DFT results

BaNbO3 in No. 221, under 20 GPa by PBEsol -> wavenumber of the lowest-lying optical phonon at the Brillouin zone centre (negative if imaginary) 160.3 cm⁻¹
MgZnO2 in P-3m1, +2.4% uniaxial strain along [11-20] by PBEsol -> wavenumber of the lowest-lying optical phonon at the Brillouin zone centre (negative if imaginary) 76.78 cm⁻¹
SnGeSi2O8 in Cmm2 by MACE-MPA-0+D3(BJ) (machine-learned potential) -> wavenumber of the lowest-lying optical phonon at the Brillouin zone centre (negative if imaginary) 173.5 cm⁻¹
PbSi4CGe4 in No. 44 by MACE-MPA-0 (machine-learned potential) -> wavenumber of the lowest-lying optical phonon at the Brillouin zone centre (negative if imaginary) 41.21 cm⁻¹
α-NiS in P63/mmc, -1% biaxial strain in the (0001) plane by PBEsol -> wavenumber of the lowest-lying optical phonon at the Brillouin zone centre (negative if imaginary) 109.3 cm⁻¹
YGaN2 in No. 123 by r2SCAN -> wavenumber of the lowest-lying optical phonon at the Brillouin zone centre (negative if imaginary) -282.5 cm⁻¹
Ti2ZnSn in No. 47, under 4.5 GPa by PBEsol -> wavenumber of the lowest-lying optical phonon at the Brillouin zone centre (negative if imaginary) 122.1 cm⁻¹
Al3PAs2 in Imm2, at 1.5 GPa by PBEsol -> wavenumber of the lowest-lying optical phonon at the Brillouin zone centre (negative if imaginary) 89.54 cm⁻¹
L12 TaIr3 in Pm-3m, +2.25% biaxial strain in the (001) plane by PBEsol -> wavenumber of the lowest-lying optical phonon at the Brillouin zone centre (negative if imaginary) 110.0 cm⁻¹
MnPtAs in No. 131 by MACE-MPA-0 (machine-learned potential) -> wavenumber of the lowest-lying optical phonon at the Brillouin zone centre (negative if imaginary) 51.22 cm⁻¹
Ag2GeO3 in No. 36 by MACE-MPA-0 (machine-learned potential) -> wavenumber of the lowest-lying optical phonon at the Brillouin zone centre (negative if imaginary) 20.38 cm⁻¹
ZrTiO4 in No. 119 by PBEsol+D3(BJ)-ATM -> wavenumber of the lowest-lying optical phonon at the Brillouin zone centre (negative if imaginary) -126.4 cm⁻¹, mean high-frequency relative permittivity 5.572, isotropically averaged refractive index n(λ → ∞) 2.361, optical anisotropy Δn (ne − no) -0.154; vs experiment: ZrTiO4 (Pbcn): refractive index 2.2 (film, at 500 nm)
TiSSe, sheet by GFN1-xTB (tight binding) -> wavenumber of the lowest-lying optical phonon at the Brillouin zone centre (negative if imaginary) 159.6 cm⁻¹
GeC2O6 in No. 21 by MACE-MPA-0 (machine-learned potential) -> wavenumber of the lowest-lying optical phonon at the Brillouin zone centre (negative if imaginary) -340.4 cm⁻¹
In2PAs in No. 115, +1.6% biaxial strain in (110), no Poisson relaxation by PBEsol -> wavenumber of the lowest-lying optical phonon at the Brillouin zone centre (negative if imaginary) 58.77 cm⁻¹
Hf2TaNi2Si3 in No. 8 by SevenNet-0 (machine-learned potential) -> wavenumber of the lowest-lying optical phonon at the Brillouin zone centre (negative if imaginary) 51.44 cm⁻¹
NaGaS2 in No. 140 by PBEsol -> wavenumber of the lowest-lying optical phonon at the Brillouin zone centre (negative if imaginary) 78.92 cm⁻¹
InGaSe2 in R3m by PBE+D3(BJ) -> wavenumber of the lowest-lying optical phonon at the Brillouin zone centre (negative if imaginary) 48.12 cm⁻¹
Ag2ZnSnS4 in I-42m, +5.4% shear strain between [110] and [001] by SevenNet-l3i5+D3(BJ) (machine-learned potential) -> wavenumber of the lowest-lying optical phonon at the Brillouin zone centre (negative if imaginary) 44.01 cm⁻¹
2H-SiC in P63mc, -1% biaxial strain in the (0001) plane by PBE -> wavenumber of the lowest-lying optical phonon at the Brillouin zone centre (negative if imaginary) 256.7 cm⁻¹, mean high-frequency relative permittivity 7.043; vs experiment: unstrained SiC (2H, P63mc): electronic permittivity 6.51 (in the basal plane)
B2 CoAl, ε_[111] = +1%, uniaxial by PBE -> wavenumber of the lowest-lying optical phonon at the Brillouin zone centre (negative if imaginary) 312.7 cm⁻¹
Hf4TiC5 in R-3m by SevenNet-l3i5 (machine-learned potential) -> wavenumber of the lowest-lying optical phonon at the Brillouin zone centre (negative if imaginary) 78.00 cm⁻¹
Zn2SeTe in No. 156 by PBE -> wavenumber of the lowest-lying optical phonon at the Brillouin zone centre (negative if imaginary) 45.44 cm⁻¹
Ge5Si9 in No. 160 by Tersoff (force field) -> wavenumber of the lowest-lying optical phonon at the Brillouin zone centre (negative if imaginary) 50.80 cm⁻¹
Ga3Se2S in No. 8 by PET-OMAD-S+D3(BJ) (machine-learned potential) -> wavenumber of the lowest-lying optical phonon at the Brillouin zone centre (negative if imaginary) 53.68 cm⁻¹
Si3GeSn2 in No. 119, under 3 GPa by PBEsol -> wavenumber of the lowest-lying optical phonon at the Brillouin zone centre (negative if imaginary) 57.61 cm⁻¹
hexagonal La2O3 in P-3m1, +1.5% biaxial strain in the (0001) plane by PBEsol -> wavenumber of the lowest-lying optical phonon at the Brillouin zone centre (negative if imaginary) 103.9 cm⁻¹, mean high-frequency relative permittivity 4.895, isotropically averaged refractive index n(λ → ∞) 2.212, optical anisotropy Δn (ne − no) -0.002; vs experiment: unstrained La2O3 (P-3m1): electronic permittivity 4 (from refractive index squared), refractive index 1.89 (at 2000 nm)
Li2InPb in No. 225 by SevenNet-l3i5 (machine-learned potential) -> wavenumber of the lowest-lying optical phonon at the Brillouin zone centre (negative if imaginary) 60.55 cm⁻¹
ScGaAl2N4 in No. 6, ε_[010] = +1.5%, uniaxial by PBEsol -> wavenumber of the lowest-lying optical phonon at the Brillouin zone centre (negative if imaginary) 151.5 cm⁻¹, mean high-frequency relative permittivity 5.571, isotropically averaged refractive index n(λ → ∞) 2.360
GeSnS2Se2, 2D sheet by PBEsol -> wavenumber of the lowest-lying optical phonon at the Brillouin zone centre (negative if imaginary) 75.09 cm⁻¹
hexagonal GeO2 by PBEsol -> wavenumber of the lowest-lying optical phonon at the Brillouin zone centre (negative if imaginary) 120.4 cm⁻¹, mean high-frequency relative permittivity 3.176, isotropically averaged refractive index n(λ → ∞) 1.782; vs experiment: refractive index 1.708 (crystalline, 4-coordinated Ge, at 589 nm, mean over crystal directions if anisotropic); GeO2 (P42/mnm): electronic permittivity 4.1 (in the basal plane)
InGaS2 in P-6m2 by PBE+D3(BJ) -> wavenumber of the lowest-lying optical phonon at the Brillouin zone centre (negative if imaginary) 27.25 cm⁻¹